Computed values

According to r2SCAN+SOC, RhPd2Pt6 (Immm) has a volume of 15 Å³/atom. At the PBEsol level, MnFe5CoGe (Pm) shows a volume of 11 Å³/atom. According to HSE06, CsRb3Na2As2 (P3m1) has a volume of 38 Å³/atom. At the HISS level, LaAgSi (Cmcm) shows a volume of 24 Å³/atom. According to r2SCAN, InPd4Sb3 (Imm2) has a volume of 20 Å³/atom. According to r2SCAN, MgZr3Sc3Sn (Pm) has a volume of 23 Å³/atom. At the PBEsol level, InN (P42/mnm) shows a volume of 16 Å³/atom. As measured, InN (P63mc) has a volume of 15.39 Å³/atom (diffraction). At the MACE-MPA-0 (machine-learned potential) level, RbLiWO4 (I-4) shows a volume of 20 Å³/atom. At the vdW-DF3-opt1 level, V2RhPd2 (I4/mmm) shows a volume of 14 Å³/atom. According to PET-OMat-S (machine-learned potential), Ga8Al2AsPSb8 (Cm) has a volume of 29 Å³/atom. At the WC level, HgTe (P42/mnm) shows a volume of 37 Å³/atom. Experimentally, HgTe (F-43m) has a volume of 33.85 Å³/atom (diffraction). At the PBEsol level, In3AlN3P (Cm) shows a volume of 16 Å³/atom. According to r2SCAN, Zr4CoPd (P4/mcc) has a volume of 19 Å³/atom. According to MACE-MPA-0 (machine-learned potential), RuCu6Ni2 (Immm) has a volume of 12 Å³/atom. At the LDA level, Cu3Au-type PtNi3 shows a volume of 11 Å³/atom. At the PBEsol level, GdPtSi (I41md) shows a volume of 20 Å³/atom. At the r2SCAN level, Li3AgLu4Te8 (P-3m1) shows a volume of 28 Å³/atom. According to MACE-MPA-0 (machine-learned potential), wolframite-type InVO4 (P2/c) has a volume of 11 Å³/atom. In the lab, InVO4 (Cmcm) shows a volume of 13.53 Å³/atom (diffraction). According to PET-OMat-S (machine-learned potential), Pd2SnSe3 (P-3m1) has a volume of 22 Å³/atom. According to SevenNet-0+D3(BJ) (machine-learned potential), Na2TiO3 (C2/c) has a volume of 13 Å³/atom. According to SevenNet-0 (machine-learned potential), ordered ZnS0.75Te0.25 (Cm) has a volume of 22 Å³/atom. At the MACE-MPA-0 (machine-learned potential) level, CsTl3Cd2Ti2O8 (P-4) shows a volume of 20 Å³/atom. According to HSE06+D3, Bi2Se3 (C2/m) has a volume of 29 Å³/atom. As measured, Bi2Se3 (R-3m) has a volume of 28.38 Å³/atom (diffraction). At the r2SCAN level, Na2MgCl2Br2 (Cmmm) shows a volume of 25 Å³/atom. At the MACE-MPA-0 (machine-learned potential) level, Ca2WO5 (C2) shows a volume of 16 Å³/atom. According to r2SCAN, K4NaLiP2 (C2/m) has a volume of 29 Å³/atom. At the PBEsol level, Mg2NiS4 (Imma) shows a volume of 19 Å³/atom. According to r2SCAN+rVV10, SrIn5 (P6/mmm) has a volume of 27 Å³/atom. According to HSE12s, Zr3AlO (Cmcm) has a volume of 17 Å³/atom. According to PBEsol, Ti2TaSi2 (P4/mbm) has a volume of 15 Å³/atom. According to CHGNet 0.3.0 (machine-learned potential), delafossite PdCoO2 has a volume of 11 Å³/atom. At the PBEsol level, Pt2Co3Rh5Ni6 (Fmm2) shows a volume of 12 Å³/atom.